| Formula | Space group | Case | Functional | Remark | Result | measured |
|---|---|---|---|---|---|---|
| GaGePb | R-3m | - | MACE-MPA-0 (machine-learned potential) | - | compression modulus 36 GPa | - |
| Co3N | P6322, no. 182 | - | rMS-RPBEl | - | DOS within ~0.2 eV of EF 0.770 states/eV per atom; spin polarization ratio near the Fermi energy -45.94 %; largest on-site spin moment 1.139 Bohr magnetons | - |
| CSi9 | I-4 | - | GFN1-xTB (tight binding) | doubtful | electron band mass 0.42 m_e | - |
| ZnPSeS2 | C2/m | - | r2SCAN+D3(BJ) | - | atomic volume 20.9 A^3/atom | - |
| HfNbSn2S4Se4 | P-1 | - | rVV10 | - | atomic volume 24.7 A^3/atom | - |
| ScGaO3 | Pcca, no. 54 | - | r2SCAN+D3(BJ)-ATM | - | directionally averaged hole effective mass (harmonic mean) 0.865 m_e | - |
| RbN3 | R-3m, no. 166 | - | SG4 | - | atomic volume 23.9 A^3/atom | - |
| ordered Hg0.25Zn0.5Cd0.25S0.25Se0.75 | Cm, no. 8 | - | r2SCAN meta-GGA | - | enthalpy of formation -0.68 eV per atom | - |
| Ba2LaAu | P4/mmm, no. 123 | - | DFT (PBEsol) | - | atomic volume 37.3 A^3/atom | - |
| LiBSnO4 | I-4, no. 82 | - | PBEsol+D3(BJ) | - | atomic volume 11.0 A^3/atom | - |
| K2NbRuO6 | Fm-3m, no. 225 | - | HSE06 hybrid DFT | doubtful: a missing or small moment may come from starting with too little spin, or none | DOS within ~0.2 eV of EF 0.452 states/eV per atom | - |
| ScTa2Ga4 | I4/mmm, no. 139 | - | SCAN+rVV10 | - | enthalpy of formation -0.47 eV per atom | - |
| Rb2K3NaO2Te | Pmm2, no. 25 | - | DFT (PBEsol) | - | frequency of the lowest Γ-point optical mode (negative values denote imaginary frequencies) 53.25 cm^-1 | - |
| BaSr2S3 | P-3m1, no. 164 | - | PET-OMAD-S (machine-learned potential) | - | atomic volume 28.3 A^3/atom | - |
| Pd4S | P-421c, no. 114 | uniaxial strain ∥ [100]: +2.4% | PET-OMat-S (machine-learned potential) | - | frequency of the lowest Γ-point optical mode (negative values denote imaginary frequencies) 44.69 cm^-1 | - |
| ordered AgSe0.25S0.75 | Pm, no. 6 | - | r2SCAN meta-GGA | - | DOS within ~0.4 eV of EF 0.356 states/eV per atom; maximum zone-centre phonon frequency ω_max of the modelled cell 293.5 cm^-1 | - |
| MnP-type WP | Pnma | -1% uniaxial strain along [100] | r2SCAN meta-GGA | - | a 5.680 Å; lattice parameter b 3.272 Å; lattice constant c 6.230 Å; density 12.32 g/cm3; mean nearest-neighbour distance 2.455 Å; distance from phosphorus to the closest atom in its first coordination shell 2.455 Å | WP (MnP-type orthorhombic, Pnma): a = 5.722, b = 3.243, c = 6.211 Å (300 K, Pnma setting, powder X-ray diffraction, on the paper's own axes); unstrained WP (MnP-type, Pnma): density 12.3 g/cm³ |
| Cd2MgSe2Te | Immm, no. 71 | - | SevenNet-0 (machine-learned potential) | - | atomic volume 24.5 A^3/atom | - |
| ordered Hg0.2Mg0.8S0.2Te0.8 | R3m, no. 160 | - | DFT (PBEsol) | - | calculated band gap Eg 0.60 eV | - |
| Ga3PAsSb | Cm, no. 8 | keeping the Al3PAsSb lattice | mBJ | - | calculated band gap Eg 1.16 eV | - |
| ordered W0.75Mo0.25Se2 | P-6m2, no. 187 | (0001) biaxial strain, ε = +2.4% | GFN1-xTB (tight binding) | doubtful: it relaxed to a cell whose proportions differ from the given one's by over 8% | elastic strain energy 12.41 meV/atom; half-trace of the in-plane stress tensor (compression negative) 4.175 GPa | - |
| NaAg4I5 | I4/mmm, no. 139 | - | GFN1-xTB (tight binding) | without LO-TO splitting | highest optical phonon frequency at Γ 178 cm^-1 | - |
| NaRhS2 | P-3m1, no. 164 | - | DFT (PBEsol) | doubtful | static dielectric constant 13.9 | - |
| TiZrWN3 | P-6, no. 174 | - | DFT (PBEsol) | without LO-TO splitting | highest optical phonon frequency at Γ 595 cm^-1 | - |